Ni4 Pt1 Sr1 (space group P6̄m2) was studied in GGA-PBEsol, where its ΔHf equals -0.1 eV per atom.
Ba2 O8 Si3 (space group C2/m) was studied in r2SCAN meta-GGA, where its electron effective mass m* equals 0.53 mₑ.
Pt1 Ti5 (space group C2/m) was studied in r2SCAN meta-GGA, where its min. optical phonon freq. at Γ (imag. as negative) equals 63.16 cm⁻¹.
Within rVV10, C₃₈H₄₀Cl₆N₆O₂S₂ (space group P1̄) (P = 1 GPa) (remark: without LO-TO splitting) is found to have a top zone-centre optical mode of 3120 cm⁻¹.
La5 Nb2 O12 (space group C2/m) (+1.5% [100] uniaxial strain) was studied in MACE-MPA-0 (machine-learned potential), where its V/N equals 16 A^3/atom.
Within GGA-PBEsol, Bi1 Te1 U1 (space group P4/nmm) (ε_biax = +2% in the (001) plane) is found to have an average DOS within approximately ±0.2 eV of the Fermi level of 2.602 states/eV per atom, a spin polarization around the Fermi energy of 90.09 %, a largest local magnetic moment (spin contribution) of 2.519 Bohr magnetons, an E_strained − E_unstrained of 12.03 meV/atom and an average in-plane stress (tensile positive) of 3.181 GPa.
Zr3Ni4Ge4 (space group Immm) (-2.4% biaxial strain in the (001) plane) was studied in SevenNet-l3i5 (machine-learned potential), where its E_strained − E_unstrained equals 16.44 meV/atom and its average in-plane stress (tensile positive) equals -7.553 GPa.
Within GGA-PBEsol, In1 Pd4 Sb1 Sn2 (space group I4/mmm) is found to have a ΔHf of -0.3 eV per atom.
Ga1 Lu1 Sn2 (space group P4/nmm) was studied in WC, where its ΔHf equals -0.4 eV per atom.
Within SCAN, Mn8 Re1 W3 (space group P3m1) is found to have a ΔHf of 0.1 eV per atom.
Al3 Co1 Ir1 Ni1 Zr3 (space group P6̄2m) was studied in r2SCAN+rVV10 (remark: doubtful: it includes the strain energy of another functional's geometry), where its relative energy E_rel (reference: P6̄ ordering) equals 0.504 meV/atom.
As measured, C13H12Cl2N2OZn (P-1) has a = 7.996, b = 9.379, c = 11.06 Å (single crystal, 293 K, single-crystal X-ray diffraction, on the paper's own axes). Within HSE06+D3, C13H12Cl2N2OZn (space group P-1) is found to have a unit-cell edge length a of 8.013 Å, a lattice constant b of 9.217 Å, a c-axis lattice parameter of 10.88 Å, a crystal density of 1.638 g cm⁻³, a mean nearest-neighbour (NN) spacing of 1.236 Å and a distance from oxygen to the closest atom in its first coordination shell of 1.330 Å.
Within rev-vdW-DF2, Mo1 Se1 Te1 (space group C2/m) is found to have a V/N of 24 A^3/atom.
Within DFT-LDA, Au2 Mn1 (space group I4/mmm) is found to have a V/N of 16 A^3/atom.
Within HSE06+D3, Br2 H2 O1 S1 Zr2 (space group Pm) (shear strain of +1.2% between the [100] and [010] directions) is found to have a calculated band-gap energy of 3.3 eV.
Co1 Ge1 Ir1 Sc1 (space group F4̄3m) (P = 15 GPa) was studied in r2SCAN meta-GGA, where its average DOS within approximately ±0.2 eV of the Fermi level equals 0.268 states/eV per atom, its avg. Fermi velocity vF equals 5.342 10⁵ m/s, its spin polarization around the Fermi energy equals 88.74 % and its largest local magnetic moment (spin contribution) equals 1.201 Bohr magnetons.